DFT results

rhombohedral Al4C3 [R-3m] by AM05 -> calculated widest gap near the Fermi level 1.231 eV, calculated gap between filled and empty levels 1.231 eV; vs measured: band gap 2.3 eV (single crystal, optical absorption)
beta-Ge$_{3}$N$_{4}$, Mn-on-Ge substitution, substituted fraction x = 1/18 by DFT-HSE06 -> calculated widest gap near the Fermi level 1.538 eV, calculated gap between filled and empty levels 1.538 eV, net spin moment of the cell 3 μB, largest spin moment on one atom 2.643 μB
K$_{2}$Te$_{5}$ [C2/m, #12], neutral K vacancy, supercell size: 28 atoms by DFT-HSE06 -> calculated widest gap near the Fermi level 0.767 eV, calculated gap between filled and empty levels 0.000 eV
In$_{2}$SrI$_{4}$ [C2/m, #12], Se-on-I substitution (3-fold site), substituted fraction x = 1/20 by DFT-HSE06 -> calculated widest gap near the Fermi level 1.843 eV, net spin moment of the cell 1 μB, largest spin moment on one atom 0.149 μB
Na2AcBiSe4 [P2/m], neutral bismuth-on-actinium antisite defect, simulation box of 32 atoms by DFT-HSE06 -> calculated widest gap near the Fermi level 2.009 eV, calculated gap between filled and empty levels 2.009 eV
ZrO$_{2}$ [C2/m, #12], neutral Zr vacancy (site 2 of 2), supercell size: 36 atoms by HISS (remark: doubtful) -> calculated widest gap near the Fermi level 3.333 eV; vs measured: ZrO2 (phase not stated): band gap 5.8 eV (gate oxide)
alpha-PbO2-type GeO$_{2}$ [Pbcn, #60], vanadium-on-Ge substitution, substituted fraction x = 1/8 by WC -> calculated widest gap near the Fermi level 1.571 eV, calculated gap between filled and empty levels 0.000 eV; vs measured: undoped GeO2 (rutile, P42/mnm): band gap 4.68 eV (10 K, optical absorption)
GaInScN$_{3}$ [P3m1, #156], neutral Ga vacancy (site 1 of 2), supercell size: 36 atoms by DFT-PBEsol (remark: doubtful) -> calculated widest gap near the Fermi level 0.370 eV
GaPOS$_{3}$ [P1, #1], neutral Ga vacancy, supercell size: 36 atoms by DFT-HSE06 -> calculated widest gap near the Fermi level 1.503 eV, calculated gap between filled and empty levels 1.503 eV, net spin moment of the cell 1 μB, largest spin moment on one atom 0.348 μB
α-NbO2 [I41/a], neutral O vacancy (site 3 of 4), 48-atom cell by SCAN+rVV10 -> calculated widest gap near the Fermi level 0.581 eV, calculated gap between filled and empty levels 0.581 eV; vs measured: undoped NbO2 (I41/a): band gap 0.88 eV
AlCaAsO [P6$_{3}$mc, #186], neutral O vacancy, supercell size: 32 atoms by DFT-HSE06 -> calculated widest gap near the Fermi level 2.287 eV, calculated gap between filled and empty levels 2.287 eV
Cd$_{5}$S$_{4}$Se [R$\bar{3}$m, #166], neutral S vacancy (site 1 of 2), supercell size: 30 atoms by DFT-HSE06 -> calculated widest gap near the Fermi level 0.256 eV, calculated gap between filled and empty levels 0.000 eV
CuScBaS$_{3}$ [Cmcm, #63] by DFT-HSE06 -> calculated widest gap near the Fermi level 1.786 eV, calculated gap between filled and empty levels 1.786 eV; vs measured: band gap 2.06 eV (powder, diffuse reflection spectroscopy)
Sc2PbHfO6 [R3], neutral O vacancy (site 2 of 2), 40-atom cell by TM -> calculated widest gap near the Fermi level 1.552 eV, calculated gap between filled and empty levels 1.301 eV
Al$_{2}$Ga$_{3}$InAs$_{6}$ [P1, #1] by DFT-HSE06 -> calculated widest gap near the Fermi level 1.191 eV, calculated gap between filled and empty levels 1.191 eV
BaTiO3 [C2/m], neutral O vacancy (site 3 of 3), 30-atom cell by DD-r2SCANH -> calculated widest gap near the Fermi level 3.007 eV, calculated gap between filled and empty levels 2.578 eV, net spin moment of the cell 2 μB, largest spin moment on one atom 0.594 μB; vs measured: undoped BaTiO3 (P4mm): band gap 3.15 eV
AlGa$_{5}$N$_{4}$P$_{2}$ [R3, #146], B-on-Ga substitution (next to 4 N), substituted fraction x = 1/10 by vdW-DF3-opt1 -> calculated widest gap near the Fermi level 0.575 eV, calculated gap between filled and empty levels 0.575 eV
Ga$_{4}$P$_{3}$Sb [P1, #1], Sn-on-Sb substitution, substituted fraction x = 1/4 by DFT-HSE06 -> calculated widest gap near the Fermi level 0.339 eV, calculated gap between filled and empty levels 0.000 eV
RbI$_{3}$ [Pnma, #62], Cs-on-Rb substitution, substituted fraction x = 1/8 by evGW@r2SCAN -> calculated widest gap near the Fermi level 4.327 eV, calculated gap between filled and empty levels 4.327 eV
Sn$_{2}$CaK$_{2}$S$_{4}$ [C2/m, #12], neutral S vacancy (5-fold site), supercell size: 27 atoms by DFT-r2SCAN -> calculated widest gap near the Fermi level 1.330 eV, calculated gap between filled and empty levels 1.330 eV
Al$_{5}$As$_{3}$Sb$_{2}$ [R3m, #160], neutral As-on-Al antisite defect (site 5 of 5), supercell size: 40 atoms by DFT-HSE06 -> calculated widest gap near the Fermi level 0.541 eV, calculated gap between filled and empty levels 0.541 eV
Ga$_{5}$In$_{3}$TeSe$_{7}$ [P3m1, #156], neutral Ga vacancy (site 1 of 5), supercell size: 48 atoms by r2SCAN+D4 -> calculated widest gap near the Fermi level 0.585 eV, calculated gap between filled and empty levels 0.000 eV
Bi$_{2}$Pd$_{4}$Hf$_{3}$Sb$_{2}$ [Fmm2, #42] by M06-SX -> calculated widest gap near the Fermi level 0.373 eV, calculated gap between filled and empty levels 0.373 eV
CuK$_{3}$C$_{4}$N$_{4}$ [R3c, #161], Si-on-C substitution (2-fold site), substituted fraction x = 1/8 by DFT-r2SCAN -> calculated widest gap near the Fermi level 3.668 eV, calculated gap between filled and empty levels 3.668 eV
NiFr$_{2}$F$_{6}$ [Fm$\bar{3}$m, #225], neutral H in an interstitial position, supercell size: 36 atoms by DFT-HSE06 -> calculated widest gap near the Fermi level 2.421 eV, calculated gap between filled and empty levels 2.421 eV, net spin moment of the cell 1 μB, largest spin moment on one atom 0.374 μB
GaIn$_{4}$As$_{5}$ [I$\bar{4}$, #82], neutral As vacancy (next to 4 In), supercell size: 40 atoms by DFT-HSE06 -> calculated widest gap near the Fermi level 0.992 eV, calculated gap between filled and empty levels 0.000 eV; vs measured: In0.8Ga0.2As (alloy, zinc blende, F-43m): band gap 0.52 eV (film, 300 K, photoluminescence)
CsSnSb [P3m1], Bi substituting for Sb, 1 in 9 by DFT-PBEsol -> calculated widest gap near the Fermi level 0.327 eV, calculated gap between filled and empty levels 0.327 eV
ramsdellite TiO2 [Pnma], Re substituting for Ti, 1 in 8 by DFT-HSE06 -> calculated widest gap near the Fermi level 2.066 eV, calculated gap between filled and empty levels 2.066 eV, net spin moment of the cell 3 μB, largest spin moment on one atom 1.681 μB; vs measured: undoped TiO2 (anatase, I41/amd): band gap 3.2 eV (bulk)
AlGa$_{5}$Sb$_{6}$ [Pm, #6] by DFT-r2SCAN -> calculated widest gap near the Fermi level 0.557 eV, calculated gap between filled and empty levels 0.557 eV
Ca$_{2}$SeTe [P4/mmm, #123], neutral Ca vacancy (next to 2 Se and 4 Te), supercell size: 32 atoms by DFT-HSE06 -> calculated widest gap near the Fermi level 2.316 eV, largest spin moment on one atom 0.177 μB
K4ZnSb2 [R-3m] by DFT-HSE06 -> calculated widest gap near the Fermi level 1.490 eV, calculated gap between filled and empty levels 1.490 eV
Ga$_{2}$In$_{2}$SSe$_{3}$ [P1, #1], Bi-on-S substitution (site 2 of 2), substituted fraction x = 1/4 by TM -> calculated widest gap near the Fermi level 0.446 eV, calculated gap between filled and empty levels 0.000 eV